First-principles data

According to DFT-r2SCAN, Fe2AlB2 in Cmmm has a largest atomic moment of 1.56 μB, a magnetisation of 0.77 T, a size of the spin polarisation at Fermi level of 77 % and a lead of parallel spins over the best other order of 14.7 meV per magnetic atom. As measured, it has an ordered moment of 1 μB (orthorhombic AlFe2B2 type, powder, for Fe, magnetometry) and a saturation moment per atom of 0.48 μB (2 K, saturation magnetisation).
At the DFT-r2SCAN level, tetragonal EuY2S4 in I-42d, no. 122 (remark: the magnetic order is undecided) shows a largest atomic moment of 6.75 μB, a magnetisation of 0.54 T and a lead of parallel spins over the best other order of 0.0 meV per magnetic atom.
At the DFT-r2SCAN level, tetragonal MnFe2SiN4 in I-42m, no. 121 shows a largest atomic moment of 3.62 μB, a magnetisation of 0.00 T and a lead of parallel spins over the best other order of -552 meV per magnetic atom.
According to DFT-r2SCAN, tetragonal LiMn2AgAs2 in P4222, no. 93 has a largest atomic moment of 4.15 μB, a magnetisation of 0.00 T and a lead of parallel spins over the best other order of -336 meV per magnetic atom.
According to r2SCAN+rVV10, MnP2O6 in Ibam has a largest atomic moment of 4.06 μB, a magnetisation of 0.00 T and a lead of parallel spins over the best other order of -5.3 meV per magnetic atom.
According to PBE+U, CoF4 in P21/c (remark: the magnetic order is undecided) has a largest atomic moment of 2.21 μB, a magnetisation of 0.47 T and a lead of parallel spins over the best other order of 0.0 meV per magnetic atom.
According to DFT-r2SCAN, tetragonal Sc4UN5 in I4/mmm, no. 139 has a largest atomic moment of 0.90 μB, a magnetisation of 0.00 T, a size of the spin polarisation at Fermi level of 0.0 % and a lead of parallel spins over the best other order of -4 meV per magnetic atom.
According to DFT-r2SCAN, orthorhombic NaMn2ScO6 in Pmc21, no. 26 has a largest atomic moment of 2.39 μB, a magnetisation of 0.00 T and a lead of parallel spins over the best other order of -43 meV per magnetic atom.
According to DFT-r2SCAN, tetragonal CaCo2P2 in I4/mmm, no. 139 has a largest atomic moment of 0.73 μB, a magnetisation of 0.23 T, a size of the spin polarisation at Fermi level of 21 % and a lead of parallel spins over the best other order of 4 meV per magnetic atom. Measurements on CaCo2P2 (I4/mmm) find an ordered moment of 0.32 μB (for Co, by neutron diffraction, on a powder).
At the r2SCAN+U level, triclinic LiMnVO4F in P-1, no. 2 shows a largest atomic moment of 3.33 μB, a magnetisation of 0.00 T and a lead of parallel spins over the best other order of -28 meV per magnetic atom.
At the DFT-r2SCAN level, rhombohedral AgFeCl3 in R3c, no. 161 shows a largest atomic moment of 3.50 μB, a magnetisation of 0.00 T and a lead of parallel spins over the best other order of -53 meV per magnetic atom.
According to r2SCAN+U, monoclinic Rb2MnV2O6Cl2 in Cm, no. 8 has a largest atomic moment of 4.10 μB, a magnetisation of 0.00 T and a lead of parallel spins over the best other order of -22 meV per magnetic atom.
According to DFT-r2SCAN, trigonal Na5Cr2Nb3O10 in P3m1, no. 156 has a largest atomic moment of 2.41 μB, a magnetisation of 0.00 T and a lead of parallel spins over the best other order of -34 meV per magnetic atom.
At the DFT-PBE level, Sr2CoO3Cl in P4/nmm shows a largest atomic moment of 2.16 μB, a magnetisation of 0.00 T, a size of the spin polarisation at Fermi level of 0.0 % and a lead of parallel spins over the best other order of -128 meV per magnetic atom. In the lab, Sr2CoO3Cl (P4/nmm) shows an ordered moment of 2.82 μB (for Co, 3 K, neutron powder diffraction).
At the DFT-r2SCAN level, tetragonal RbV2OTe2 in P4/mmm, no. 123 shows a largest atomic moment of 1.67 μB, a magnetisation of 0.00 T, a size of the spin polarisation at Fermi level of 0.0 % and a lead of parallel spins over the best other order of -184 meV per magnetic atom.
According to DFT-r2SCAN, tetragonal RaMn2Bi2 in I4/mmm, no. 139 has a largest atomic moment of 4.30 μB, a magnetisation of 0.00 T and a lead of parallel spins over the best other order of -256 meV per magnetic atom.
According to DFT-r2SCAN, tetragonal Ba3FeRhO7 in I4mm, no. 107 (remark: the magnetic order is undecided) has a largest atomic moment of 3.07 μB, a magnetisation of 0.34 T, a size of the spin polarisation at Fermi level of 56 % and a lead of parallel spins over the best other order of 1 meV per magnetic atom.
According to DFT-r2SCAN, orthorhombic Cs2LiMnO4 in Cmc21, no. 36 has a largest atomic moment of 1.45 μB and a magnetisation of 0.00 T.
According to r2SCAN+U, triclinic FeThF6 in P-1, no. 2 (remark: the magnetic order is undecided) has a largest atomic moment of 3.47 μB, a magnetisation of 0.36 T and a lead of parallel spins over the best other order of 0.0 meV per magnetic atom.
According to r2SCAN+U, orthorhombic NaCrO3 in Pnma, no. 62 has a largest atomic moment of 0.88 μB, a magnetisation of 0.00 T and a lead of parallel spins over the best other order of -22.3 meV per magnetic atom.
At the DFT-r2SCAN level, La3U2Pt2In4 in Pbam (remark: the magnetic order is undecided) shows a largest atomic moment of 2.54 μB, a magnetisation of 0.00 T, a size of the spin polarisation at Fermi level of 0.0 % and a lead of parallel spins over the best other order of -7 meV per magnetic atom.
At the DFT-HSE06 level, monoclinic FeOF in P21/c, no. 14 shows a largest atomic moment of 3.85 μB and a magnetisation of 0.00 T. In the lab, FeOF (P42/mnm) shows an ordered moment of 4.8 μB (for Fe, 4.2 K).
According to r2SCAN+U, rhombohedral TiVCl6 in R-3, no. 148 has a largest atomic moment of 2.41 μB, a magnetisation of 0.20 T and a lead of parallel spins over the best other order of 6 meV per magnetic atom.
At the DFT-r2SCAN level, triclinic FeNiSi2 in P1, no. 1 (remark: the magnetic order is undecided) shows a largest atomic moment of 0.49 μB, a magnetisation of 0.00 T, a size of the spin polarisation at Fermi level of 0.0 % and a lead of parallel spins over the best other order of -2 meV per magnetic atom.
At the r2SCAN+U level, monoclinic MnO(OH) in P21, no. 4 shows a largest atomic moment of 3.40 μB, a magnetisation of 1.39 T and a lead of parallel spins over the best other order of 8 meV per magnetic atom.
At the DFT-r2SCAN level, hexagonal ThAgSi in P63/mmc, no. 194 (remark: the magnetic order is undecided) shows a largest atomic moment of 0.12 μB, a magnetisation of 0.06 T, a size of the spin polarisation at Fermi level of 45 % and a lead of parallel spins over the best other order of 3 meV per magnetic atom.
According to DFT-r2SCAN, trigonal Li2IrF6 in P-31m, no. 162 has a largest atomic moment of 0.52 μB, a magnetisation of 0.00 T and a lead of parallel spins over the best other order of -4 meV per magnetic atom.
At the DFT-PBE level, α-MnS shows a largest atomic moment of 4.09 μB, a magnetisation of 0.00 T and a lead of parallel spins over the best other order of -135 meV per magnetic atom. When it is measured, the ordered moment is 5 μB (α, for Mn, low temperature, neutron diffraction).
At the r2SCAN+U level, monoclinic Na4FeO2F3 in C2/m, no. 12 (remark: the magnetic order is undecided) shows a largest atomic moment of 3.95 μB, a magnetisation of 0.51 T and a lead of parallel spins over the best other order of 0.0 meV per magnetic atom.
According to DFT-PBE, cubic Fe2CoGe in F-43m, no. 216 has a largest atomic moment of 2.67 μB, a magnetisation of 1.28 T, a size of the spin polarisation at Fermi level of 32 % and a lead of parallel spins over the best other order of 111 meV per magnetic atom. Measurements on it find a saturation moment per atom of 1.25 μB (polycrystal, 5 K, SQUID magnetometry at 5 T).
According to DFT-PBE, NiFeOF3 in Amm2 has a largest atomic moment of 3.45 μB, a magnetisation of 0.00 T and a lead of parallel spins over the best other order of -220 meV per magnetic atom.
At the DFT-r2SCAN level, orthorhombic Li5Fe2N4 in I222, no. 23 shows a largest atomic moment of 2.91 μB and a magnetisation of 0.00 T.